DFT results

compound	symmetry	case	experimental value	method	remark	result
LaPdAuSn2	P21/m	(010) surface, 9.2 Å film	-	HSE	doubtful: it includes the strain energy of another functional's geometry	surface energy 0.98 J/m2
La2Zr3Zn2	R3m, #160	-	-	r2SCAN+SOC	-	density of states within about 0.2 eV of the Fermi level 0.727 states/eV per atom
ordered In1.5Al1.5BN4	Cmm2, #35	Sn incorporated on the In sublattice (Sn_In) (site 2 of 2), 1 in 6	-	r2SCAN+rVV10	-	net spin moment of the cell 0.998 μB; largest spin moment on one atom 0.112 μB
RhPt2Al4	R-3m	(10-11) surface, 10.8 Å film	-	optB88-vdW	doubtful: it includes the strain energy of another functional's geometry	surface energy 1.77 J/m2
monoclinic Ba2CoSi2O7	-	neutral Ba-site vacancy (V_Ba), 24-atom cell, from the pure elements	-	rev-vdW-DF2	doubtful: it includes the strain energy of another functional's geometry	formation energy 7.28 eV
Bi3InSe6	P2_1/m, #11	S incorporated on the Se sublattice (S_Se) (site 2 of 6), 1 in 24	Bi1.5In0.5Se3 (alloy, R-3m): band gap 0.6 eV (film, optical)	B3PW91	-	calculated widest gap near the Fermi level 1.319 eV; calculated gap between filled and empty levels 1.319 eV
Ta4TiC5	Immm	(010) surface, 8.8 Å film	-	GAM	-	density of states within about 0.2 eV of the Fermi level 0.323 states/eV per atom
Au8Ag3In2(1 1 0) surface	Cmmm, #65	7.0 Å film	-	HSE	-	work function 4.31 eV